| Formula | Symmetry | System | observed | Method | Volume [A^3/atom] |
|---|---|---|---|---|---|
| CuO6Pb2W | I4/m, #87 | uniaxial strain ∥ [001]: +3% | - | GGA-PBEsol | 12.8 |
| elpasolite-type AgCs2F6In | - | - | - | r²SCAN | 18.6 |
| HgY | Pm-3m, #221 | - | volume = 24.92 Å³/atom (diffraction) | r²SCAN | 25.5 |
| MnFePt6 | Fm-3m | - | - | PET-OMat-S (machine-learned potential) | 15.0 |